| Crystal | Symmetry | System | Functional | Remark | Result | observed |
|---|---|---|---|---|---|---|
| triclinic Al4S4IClBr2 | P1, No. 1 | - | HSE06+D3 | - | crystallographic density Dx 2.688 g/cm^3; average nearest-neighbour interatomic distance 2.256 Å; a 7.442 Å; length of lattice vector b 7.390 Å; unit-cell parameter c 7.847 Å; nearest-neighbor distance averaged over Cl atoms 2.085 Å | - |
| rhombohedral NaLi2Ag3C6 | R32, No. 155 | - | MGGAC | - | conduction-band effective mass 0.39 m0 | - |
| cubic ZnCd2 | Fm-3m, No. 225 | - | PBEsol | without LO-TO splitting | ω_max(Γ) 154 cm^-1 | - |
| tetragonal RuSi2 | I4/mcm, No. 140 | - | PBEsol | - | enthalpy of formation -0.4 eV atom⁻¹ | RuSi2 (phase not stated): formation enthalpy -0.231 eV/atom (298 K) |
| tetragonal In4GeBi2S | I-42m, No. 121 | - | PBEsol | - | bulk modulus K 41 GPa | - |
| monoclinic Na2CaSnSTe3 | Cm, No. 8 | +1% biaxial strain parallel to (100) | B3LYP | - | computed VBM–CBM gap 2.2 eV | - |
| trigonal Rb2AgRhH6 | P-3m1, No. 164 | -1.5% biaxial strain parallel to (0001) | r2SCAN | without LO-TO splitting | ω_max(Γ) 1834 cm^-1 | - |
| tetragonal Li2ScGaSe4 | I-4, No. 82 | - | vdW-DF3-opt1 | - | conduction-band effective mass 0.71 m0 | - |
| rhombohedral NaIrF6 | R-3m, No. 166 | - | r2SCAN | - | softest optical mode frequency at q = 0 (negative if unstable) -161.3 cm^-1 | - |
| monoclinic Ag2HgSnS3Se | Cm, No. 8 | uniaxial strain ε = +1% along [010] | PBE0-1/3 | - | computed VBM–CBM gap 2.0 eV | - |
| hexagonal LiI | P6_3/mmc, No. 194 | - | r2SCAN+D3(BJ)-ATM | - | softest optical mode frequency at q = 0 (negative if unstable) -106.9 cm^-1; average ε∞ 3.224; polarization-averaged long-wavelength refractive index 1.796; birefringence (ne − no) 0.102 | LiI (Fm-3m): electronic permittivity 3.8 (tabulated); LiI (NaCl type, Fm-3m): refractive index 1.96 (single crystal, at 470 nm) |
| trigonal ordered ZnS0.5Se0.5 | P3m1, No. 156 | +1% biaxial strain parallel to (0001) | r2SCAN | - | a 3.940 Å; unit-cell parameter c 6.377 Å; crystallographic density Dx 4.684 g/cm^3; average nearest-neighbour interatomic distance 2.373 Å; minimum first-shell distance around Se 2.435 Å; maximum distance from Se to its first-shell neighbors 2.458 Å | - |
| tetragonal InAl2N3 | I-4m2, No. 119 | +1% biaxial strain parallel to (001) | PBEsol | - | E(ε) − E(0) 1.423 meV/atom; mean in-plane stress σ∥ (positive = tensile) 1.992 GPa | - |
| tetragonal InP | P4/nmm, No. 129 | - | HSE06+D3(BJ) | - | computed VBM–CBM gap 0.0 eV | InP (F-43m): band gap 1.3 eV (300 K) |
| BaCaRh2Ge2 | P4mm | - | PET-OMat-S (machine-learned potential) | - | elastic stiffness c44 24.62 GPa; Poisson's ratio νH in the Hill approximation 0.223; longitudinal sound velocity vl (polycrystalline) 3.759 km s⁻¹; speed of sound (shear waves, polycrystal) 2.243 km s⁻¹; Debye temperature from elastic constants 254.3 K | - |
| α-Ge3N4 | - | - | PBEsol | - | softest optical mode frequency at q = 0 (negative if unstable) 111.4 cm^-1; average ε∞ 5.191; polarization-averaged long-wavelength refractive index 2.279; birefringence (ne − no) -0.011 | Ge3N4 (Fd-3m): refractive index 2.4 (Brillouin scattering combined with laser ultrasonics) |
| tetragonal SnSe2 | P-4m2, No. 115 | - | HSEsol | - | computed VBM–CBM gap 1.0 eV | SnSe2 (P-3m1): band gap 1.0 eV (n-type) |
| CaTl2Cl4 | C2/m | - | r2SCAN | doubtful: the cells may differ in a second way, such as a distortion that only some of them made, so their differences needn't come from the stated change | low-frequency dielectric constant 13 | - |
| monoclinic Zn2HgGe3As6 | C2, No. 5 | - | r2SCAN | - | ⟨d⟩ from the Hg site to its 4 NNs 2.586 Å | - |
| rhombohedral CdGaSbSe | R3m, No. 160 | - | PBEsol | doubtful: it relaxed to a cell whose proportions differ from the given one's by over 8% | computed VBM–CBM gap 0.1 eV | - |
| trigonal ZrTi4MoN6 | P3m1, No. 156 | - | optPBE-vdW | - | DOS within ~0.4 eV of EF 0.493 states/eV per atom | - |
| tetragonal Zn4SSeTe2 | I-42m, No. 121 | - | PBEsol | - | cell volume per atom 24 Å³/atom | - |
| monoclinic Cd3Zn3S2Te4 | Cm, No. 8 | - | r2SCAN | - | hole effective mass (harmonic mean over directions) 0.270 m0 | - |
| hexagonal Tl2Ag2SeTe | P-6m2, No. 187 | - | HISS | - | conduction-band effective mass 0.07 m0 | - |
| tetragonal LaLuH4 | P4/nmm, No. 129 | superlattice, 2/2 stacking | r2SCAN | - | phonon-limited basal-plane resistivity at 300 K 20.09 μΩ-cm; phonon contribution to the c-axis resistivity at 300 K 28.37 μΩ-cm; total EPC strength λ 0.327; electron mean free path at 300 K 7.931 nm | - |
| tetragonal Ta3In | P4/mmm, No. 123 | - | rev-vdW-DF2 | - | bulk modulus K 158 GPa | - |
| monoclinic Rb2Ra2SO2 | C2/m, No. 12 | - | r2SCAN | - | conduction-band effective mass 0.40 m0 | - |
| tetragonal ordered Sn0.25Ge0.75 | P-4m2, No. 115 | sheared by +2.25% between the [110] and [001] axes | r2SCAN | - | computed VBM–CBM gap 0.0 eV | - |
| PdGaO2 | P63/mmc | - | HSE06 | - | computed VBM–CBM gap 0.0 eV | - |
| orthorhombic MoPAs | Cmc2_1, No. 36 | - | PBEsol | - | softest optical mode frequency at q = 0 (negative if unstable) 146.4 cm^-1 | - |
| monoclinic TeSe2 | C2/m, No. 12 | - | rVV10 | - | cell volume per atom 29 Å³/atom | - |
| tetragonal LaPt2Ge2 | I4/mmm, No. 139 | - | SCAN+rVV10 | - | DOS within ~0.2 eV of EF 0.579 states/eV per atom | - |